Benchmark for Rb2NbF6 (P-3m1)

Lattice constant c
- calculated, r²SCAN: 4.562 Å
- experiment: 4.801 Å (293 K, diffraction)

Volume
- calculated, r²SCAN: 16.79 Å³/atom
- calculated, PBE: 18.2 Å³/atom
- experiment: 17.03 Å³/atom (293 K, diffraction)

Lattice constant a
- calculated, r²SCAN: 6.166 Å
- experiment: 6.071 Å (293 K, diffraction)